{"compound": "Ta5Ag3", "space_group": "C2/m, monoclinic", "system": "+1.6% equibiaxial strain in (010)", "method": "DFT-r2SCAN", "volume [Å³ per atom]": 18.1}
{"compound": "Y2V2O7", "space_group": "Fd-3m", "method": "MACE-MPA-0 (machine-learned potential)", "volume [Å³ per atom]": 11.8}
{"compound": "C20Cl14N4", "space_group": "P-1, triclinic", "system": "at p = 3 GPa", "method": "rVV10", "volume [Å³ per atom]": 14.6}
{"compound": "Zn4SSe3", "space_group": "Pm", "method": "Stillinger-Weber (force field)", "volume [Å³ per atom]": 22.1}
{"compound": "MoAl8", "space_group": "I4/mmm, tetragonal", "method": "DFT-PBEsol", "volume [Å³ per atom]": 15.8}
{"compound": "rhombohedral CrCl3", "space_group": "R-3", "method": "rev-vdW-DF2", "volume [Å³ per atom]": 21.8, "expt.": "CrCl3 (P3212): volume = 22.60 Å³/atom (diffraction)"}
{"compound": "CsCl-type TiRu", "method": "DFT-PBEsol", "volume [Å³ per atom]": 14.1, "expt.": "volume = 14.42 Å³/atom (diffraction)"}
{"compound": "OsO2F4", "space_group": "P61", "system": "+1.5% biaxial strain in the (0001) plane", "method": "DFT (LDA)", "volume [Å³ per atom]": 12.0}
{"compound": "SbO2IF8", "space_group": "P21/c", "system": "at 6 GPa", "method": "r2SCAN+D3(BJ)", "volume [Å³ per atom]": 11.4, "expt.": "SbO2IF8 (P21/c) at ambient pressure: volume = 14.60 Å³/atom (diffraction)"}
{"compound": "ScCo2C", "space_group": "P6222, hexagonal", "system": "+1.2% strain applied along the [1-100] axis", "method": "DFT-PBEsol", "volume [Å³ per atom]": 11.2}
{"compound": "ordered Ta0.25Nb0.75As0.5Sb0.5", "space_group": "Cm, monoclinic", "method": "PET-MAD-S 1.6 (machine-learned potential)", "volume [Å³ per atom]": 19.4}
{"compound": "La2Ni4RhB4", "space_group": "Fmmm, orthorhombic", "method": "DFT-PBEsol", "volume [Å³ per atom]": 12.5}
{"compound": "ordered Sn1.5GeSi0.5N4", "space_group": "R3m, rhombohedral", "system": "-0.5% strain applied along the [1-100] axis", "method": "DFT-HSE06", "volume [Å³ per atom]": 11.1}
{"compound": "B2PSb", "space_group": "Pmc21, orthorhombic", "method": "DFT-r2SCAN", "volume [Å³ per atom]": 14.6}
{"compound": "WCu5", "space_group": "Amm2, orthorhombic", "system": "-3% equibiaxial strain in (100)", "method": "DFT-PBEsol", "volume [Å³ per atom]": 11.9}
{"compound": "MgIr2O6", "space_group": "Cmmm, orthorhombic", "method": "DFT-r2SCAN", "volume [Å³ per atom]": 10.7}